Q: What does EAM (force field) give for monoclinic Co2Pt2PdNi (C2/m) ((001) in-plane biaxial strain of -0.5%)?
A: The mean atomic volume is 12.8 Å³ per atom.

Q: What does vdW-DF-cx give for TiTaGe2Si2 (C2)?
A: The mean atomic volume is 15.2 Å³ per atom.

Task: estimate the PET-OMat-S (machine-learned potential) result for Rb2KVF6 (Fm-3m).
Answer: mean atomic volume 18.6 Å³ per atom
Measurements on Rb2KVF6 (Fm-3m) find a volume of 17.36 Å³/atom (diffraction).

Task: estimate the r2SCAN result for monoclinic GeSO3 (P21/m).
Answer: mean atomic volume 15.9 Å³ per atom

Q: What does PET-OMat-S (machine-learned potential) give for orthorhombic titanium orthosilicate (TiSiO4) (Cmmm)?
A: The mean atomic volume is 9.4 Å³ per atom.

Q: What does SevenNet-0 (machine-learned potential) give for monoclinic SnSiO4 (P21)?
A: The mean atomic volume is 16.6 Å³ per atom.

Q: What does MACE-MPA-0 (machine-learned potential) give for monoclinic Fe3NiP4 (Cm)?
A: The mean atomic volume is 11.0 Å³ per atom.

Q: What does PBEsol give for orthorhombic sodium tantalate (Pnma) (pressurized to 4 GPa)?
A: The mean atomic volume is 11.4 Å³ per atom.
As measured, NaTaO3 (Pnma) at ambient pressure has a volume of 12.54 Å³/atom (diffraction).

Q: What does r2SCAN give for tetragonal NaMgBi (P4/nmm)?
A: The mean atomic volume is 28.9 Å³ per atom.

Task: estimate the MACE-MPA-0 (machine-learned potential) result for rhombohedral BaTiNi2Sb2 (R3m) (+1% uniaxial strain parallel to [0001]).
Answer: mean atomic volume 23.2 Å³ per atom

Task: estimate the PBEsol result for hexagonal beryllium (Be) (P63/mmc).
Answer: mean atomic volume 7.9 Å³ per atom
When it is measured, the volume is 8.11 Å³/atom (diffraction).

Task: estimate the CHGNet 0.3.0 (machine-learned potential) result for SrSc2HfO6 (Imm2) (at 4 GPa).
Answer: mean atomic volume 12.6 Å³ per atom

Q: What does PBEsol give for Cu2CoSnSe4 (Fmm2)?
A: The mean atomic volume is 21.8 Å³ per atom.
When Cu2CoSnSe4 (I-42m) is measured, the volume is 22.72 Å³/atom (diffraction).

Q: What does revTPSS give for Ta2VC3 (I4/mmm)?
A: The mean atomic volume is 10.5 Å³ per atom.

Task: estimate the MACE-MPA-0 (machine-learned potential) result for orthorhombic zirconium silicate (ZrSiO4) (Cmmm).
Answer: mean atomic volume 10.6 Å³ per atom
In experiments on ZrSiO4 (I41/amd), the volume is 10.97 Å³/atom (diffraction).

Q: What does PBE give for tetragonal AlCu (P4/mmm) ((110) in-plane biaxial strain of +1%)?
A: The mean atomic volume is 13.7 Å³ per atom.
When unstrained AlCu (C2/m) is measured, the volume is 14.03 Å³/atom (diffraction).

Q: What does PBE+D3(BJ) give for hexagonal In2SeS (P63mc)?
A: The mean atomic volume is 27.9 Å³ per atom.

Q: What does rev-vdW-DF2 give for tetragonal SrPbBr4 (P4/nmm) (pressurized to 8 GPa)?
A: The mean atomic volume is 25.2 Å³ per atom.

Task: estimate the PET-MAD-S 1.6 (machine-learned potential) result for tetragonal CGeSi14 (P-42m).
Answer: mean atomic volume 18.8 Å³ per atom

Q: What does SevenNet-l3i5+D3(BJ) (machine-learned potential) give for orthorhombic ZrGe2SiO8 (Cmm2)?
A: The mean atomic volume is 10.0 Å³ per atom.

Task: estimate the PET-OMat-S (machine-learned potential) result for tetragonal CdSnO2 (P4mm).
Answer: mean atomic volume 18.4 Å³ per atom

Q: What does PET-OMAD-S (machine-learned potential) give for MnP-type palladium monosilicide ((010) in-plane biaxial strain of +1.6%)?
A: The mean atomic volume is 14.6 Å³ per atom.
Experimentally, unstrained PdSi (Pnma) has a volume of 14.65 Å³/atom (diffraction).

Task: estimate the PBE+D4 result for hexagonal Au2Ag (P63/mmc).
Answer: mean atomic volume 17.4 Å³ per atom

Task: estimate the GFN1-xTB (tight binding) result for AlB3N3P (P3m1).
Answer: mean atomic volume 11.7 Å³ per atom

Task: estimate the LDA result for GeMgSeTe (P4/mmm).
Answer: mean atomic volume 22.9 Å³ per atom

Task: estimate the PBE result for trigonal Hg2SeTe (P3m1).
Answer: mean atomic volume 33.9 Å³ per atom

Task: estimate the AM05 result for LiBiF6 (R-3).
Answer: mean atomic volume 13.1 Å³ per atom
Experiment gives LiBiF6 (R-3) a volume of 13.55 Å³/atom (diffraction).

Q: What does PW91 give for hexagonal LaH2F (P6/mmm) (-1% uniaxial strain parallel to [11-20])?
A: The mean atomic volume is 17.5 Å³ per atom.

Task: estimate the PET-OMat-S (machine-learned potential) result for cubic niobium iron antimonide (NbFeSb) (F-43m).
Answer: mean atomic volume 17.7 Å³ per atom

Task: estimate the r2SCAN result for trigonal lanthanum oxyselenide (La2O2Se) (P-3m1).
Answer: mean atomic volume 20.7 Å³ per atom
Measurements on La2O2Se (P-3m1) find a volume of 20.44 Å³/atom (diffraction).

Q: What does SevenNet-l3i5 (machine-learned potential) give for monoclinic AuCu5Sn6 (C2/m) (+1.5% uniaxial strain parallel to [100])?
A: The mean atomic volume is 20.1 Å³ per atom.

Task: estimate the PET-OMat-S (machine-learned potential) result for orthorhombic LuGaPAs (Pmm2) ((010) in-plane biaxial strain of -0.8%).
Answer: mean atomic volume 26.4 Å³ per atom